How well do first-principles methods describe C5H5NO3 (Pnma)?

Volume: measured: 10.29 Å³/atom (293 K, diffraction) | calculated: rVV10 9.617 Å³/atom; SevenNet-0+D3(BJ) (machine-learned potential) 9.59 Å³/atom; r2SCAN+D3(BJ) 9.53 Å³/atom